Computed values

With HSE06, we obtain for Ge2NiYZn (space group F222, orthorhombic) a theoretical band gap Eg of 0.00 eV.

Calculations on CaO6Sn2Sr (space group Imm2, orthorhombic) with HSEsol+SOC yield a theoretical band gap Eg of 3.68 eV.

With HLE17, we obtain for AgGeNS (space group C2/c, monoclinic) a theoretical band gap Eg of 0.70 eV.

With BEEF-vdW, we obtain for GaSb3Se3Te3 (space group Pm, monoclinic) (lattice parameters set to InSb3Se3Te3 values) a theoretical band gap Eg of 0.41 eV.

Calculations on Al2AsSb (space group P-4m2, tetragonal) with r2SCANh yield a theoretical band gap Eg of 1.51 eV.

Calculations on SrBaAgBi (space group F-43m) (on the lattice of SrCaAgBi) with HSE06 (remark: doubtful: the gap is so narrow that the bands may be crossed or inverted) yield a theoretical band gap Eg of 0.13 eV.

Calculations on HfS8Sn2Zr (space group Cm, monoclinic) with HISS yield a theoretical band gap Eg of 2.28 eV.

With vdW-DF-cx, we obtain for Al7As4P2Sb (space group R3m, rhombohedral) a theoretical band gap Eg of 0.34 eV.

With r2SCAN+SOC, we obtain for B2NbW (space group Amm2, orthorhombic) a theoretical band gap Eg of 0.00 eV.

Calculations on AgGa3La2 (space group Cm, monoclinic) with HSE06 yield a theoretical band gap Eg of 0.00 eV.

With HSE06+D3(BJ), we obtain for Ga3Li3SSe5 (space group Cm, monoclinic) a theoretical band gap Eg of 0.00 eV.

With HSE06, we obtain for In4Ga2P3As3 (space group P3m1) (at 4 GPa) a theoretical band gap Eg of 1.04 eV.

Calculations on AgAl2CuS2Te2 (space group C2, monoclinic) with HSE06 yield a theoretical band gap Eg of 1.90 eV.

With HSE06, we obtain for CoPTa4 (space group I422, tetragonal) a theoretical band gap Eg of 0.00 eV.

Calculations on La4Na2OS11Ta2 (space group P1, triclinic) (under 4.5 GPa) with HSE06 yield a theoretical band gap Eg of 2.10 eV.

With vdW-DF3-opt1, we obtain for La3Y3Mg2InAl3 (space group Imm2) a theoretical band gap Eg of 0.00 eV.

When SrZnO2 (Pnma) is measured, the band gap is 3.95 eV (nanostructure, optical absorption edge). Calculations on strontium zincate (space group Cmcm, orthorhombic) with HSE06 yield a theoretical band gap Eg of 3.77 eV.

Calculations on BaF6Fr2Sr (space group Fm-3m, cubic) (+2% (111) biaxial strain, out-of-plane dimension fixed) with HSE06 yield a theoretical band gap Eg of 7.31 eV.

With r2SCAN, we obtain for AlCOSc (space group P63mc, hexagonal) (+0.8% uniaxial deformation along [1-100]) a theoretical band gap Eg of 1.49 eV.

Measurements on unstrained IrV3 (A15, Pm-3n) find a band gap of 0 eV (a metal, no gap). Calculations on A15 IrV3 (space group Pm-3n, cubic) (biaxially strained by +2.4% in the (111) plane) with HSE06 yield a theoretical band gap Eg of 0.00 eV.

With HSE06, we obtain for Ga3AlN3Sb (space group Cm) (remark: doubtful) a theoretical band gap Eg of 0.28 eV.

With WC, we obtain for Cd2SeTe2Zn (space group Imm2, orthorhombic) a theoretical band gap Eg of 0.43 eV.

Calculations on magnesium carbodiimide (space group R-3m, rhombohedral) (-2% uniaxial deformation along [11-20]) with MS1 yield a theoretical band gap Eg of 4.22 eV.

With PBE0-1/3, we obtain for Cs2CaMgF6 (space group Fm-3m) a theoretical band gap Eg of 11.15 eV.